DFT results

Compound, Symmetry, Case, Functional, Result, lab value
Si2CGe, "P-6m2, No. 187", at a pressure of 4 GPa, LDA, cell volume per atom 14 Å3/atom, -
NbP, "I4_1md, No. 109", +1.5% biaxial strain parallel to (110), GGA-PBE, cell volume per atom 16 Å3/atom, -
MgGa2As2, R-3m, -, GGA-PBE, bulk modulus K 56 GPa, -
Cs2MnFeF8, "P2_1/c, No. 14", -, PBE+U, lattice parameter a 6.564 angstrom; b 7.976 angstrom; cell length c 8.025 angstrom; interaxial angle β in the conventional cell 90.10 deg, -
cubic NbC, -, -, GGA-PBEsol, electronic density of states near the Fermi level (within about 0.2 eV) 0.359 states/eV per atom; average v_F 8.180 10⁵ m/s; isotropically averaged Drude plasma energy 7.596 eV; orientationally averaged ρλ figure of merit 7.046 10⁻¹⁶ Ω m², -
L12 Pt3Ga, Pm-3m, +4.5% uniaxial strain along [001], MACE-MPA-0 (machine-learned potential), cell volume per atom 15 Å3/atom, unstrained Pt3Ga (P4/mbm): volume = 14.76 Å³/atom (diffraction)
GeSi5, I-4m2, at 2 GPa, GFN1-xTB (tight binding), "calculated direct gap E_g,dir 0.451 eV", -
Al7P2As5, "R3m, No. 160", -, LDA, directional harmonic mean hole mass ⟨1/m_h*⟩⁻¹ 0.280 m_0, -